Simulation summary

compound, symmetry, system, theory, remark, result, experiment
epsilon-InSe, P-6m2, "+3% biaxial strain in the (0001) plane, other dimensions held", PET-OMAD-S+D3(BJ) (machine-learned potential), without LO-TO splitting, highest zone-center phonon 214 cm-1, unstrained InSe (P-6m2): highest zone-centre phonon 226 cm⁻¹ (Raman scattering)
GeSiO4, P6_3, under 12 GPa, PBEsol, -, hole mass (harmonic mean over directions) 1.874 m_e, -
GaAlNSb, R3m, -, PBE+D4, -, volume 18.0 Å³/atom, -
cadmium tin phosphide (CdSnP2), R3m, -, PBEsol, -, lattice constant a 4.167 Å; lattice constant c 20.21 Å; density 4.805 g/cm³; mean distance to the nearest neighbour 2.500 Å, "CdSnP2 (chalcopyrite, I-42d): density 4.853 g/cm³ (X-ray)"
LiMnNbO4, P4322, -, LDA, not the ground state, magnetic moment 0.71 μB/atom, -
RuNiCu3, I4mm, "-2.4% biaxial strain in the (110) plane, other dimensions held", PET-OMat-S (machine-learned potential), -, "energy relative to the unstrained cell 17.84 meV/atom; mean in-plane stress, positive in tension -10.51 GPa", -
titanium monocarbide (TiC), P6_3/mmc, (10-10) in-plane biaxial strain of +1%, GFN1-xTB (tight binding), -, "energy relative to the unstrained cell 1.289 meV/atom; mean in-plane stress, positive in tension 1.759 GPa", -
normal spinel magnesium indium oxide, -, -, r2SCAN, -, calculated band gap 2.60 eV, -
Ga3P2Sb, I-4m2, (110) in-plane biaxial strain of -4.5%, PBE+SOC, -, calculated smallest direct gap 0.208 eV, "Ga3P2Sb (alloy, F-43m): band gap 1.7 eV (film, spectroscopic ellipsometry)"
InGa2As3, I-4m2, -, PBEsol, -, bulk modulus 61 GPa, -
PbZrO3, Amm2, "+1% biaxial strain in the (010) plane, other dimensions held", PBEsol, -, mean distance to the nearest neighbour 2.103 Å; shortest distance from O to its first shell of neighbours 2.020 Å; longest distance from O to its first shell of neighbours 2.218 Å, -
Al2O3, R-3, +2% uniaxial strain along [0001], PBEsol, -, lattice constant a 4.805 Å; lattice constant c 13.71 Å; density 3.706 g/cm³; mean distance to the nearest neighbour 1.859 Å; shortest distance from O to its first shell of neighbours 1.841 Å; longest distance from O to its first shell of neighbours 2.006 Å, "unstrained Al2O3 (phase not stated): density 3.99 g/cm³ (298 K, hexagonal)"
VMoSe2, P-3m1, -, PBE, doubtful, lattice constant a 3.370 Å; lattice constant c 6.634 Å; density 7.758 g/cm³; mean distance to the nearest neighbour 2.534 Å, -
alpha-Sn, Fd-3m, -1% biaxial strain in the (001) plane, PBE, -, volume 36.4 Å³/atom, unstrained Sn (Fd-3m): volume 34.19 Å³/atom (diffraction)
α-gallium(III) oxide, -, (0001) in-plane biaxial strain of -1%, HSE06@PBE, -, calculated band gap 4.56 eV, "unstrained Ga2O3 (α, corundum, R-3c): band gap 5.1 eV"
CoSb2, Pa-3, -, PBE, -, density 8.175 g/cm³; mean distance to the nearest neighbour 2.581 Å; lattice constant a 6.264 Å; shortest distance from Co to another atom 2.581 Å, CoSb2 (P21/c): density 8.34 g/cm³ (300 K)
GeSn2N4, P21/m, +1% uniaxial strain along [001], PBEsol, -, longest distance from N to its first shell of neighbours 2.065 Å; mean transverse strain -0.339 %, -
ZrHfO4, P-4m2, -, PBEsol, -, density 8.440 g/cm³; mean distance to the nearest neighbour 2.067 Å; lattice constant a 3.569 Å; lattice constant c 5.154 Å; mean distance from the Hf site to its 4 nearest neighbours 2.061 Å, -
Ti4CN3, Pm-3m, -1% uniaxial strain along [110], GFN1-xTB (tight binding), -, "energy relative to the unstrained cell 0.740 meV/atom; uniaxial stress, positive in tension -3.101 GPa", -
Ba2SnPbO6, P4/mmm, -, PBEsol, -, volume 14.9 Å³/atom, -
Mo3Co, Pm-3n, -, r2SCAN, -, magnetic moment 0.56 μB/atom, -
AuScF4, R-3m, -, r2SCAN, -, density 6.539 g/cm³; mean distance to the nearest neighbour 2.163 Å; lattice constant a 3.722 Å; lattice constant c 20.19 Å; mean distance from the Au site to its 8 nearest neighbours 2.628 Å, -
NbReSi4, C2/m, +1.6% biaxial strain in the (001) plane, PBE, -, calculated band gap 0.00 eV, -
Pb6SSe2Te3, P3m1, -, GLLB-SC, -, electron effective mass 0.38 m_e, -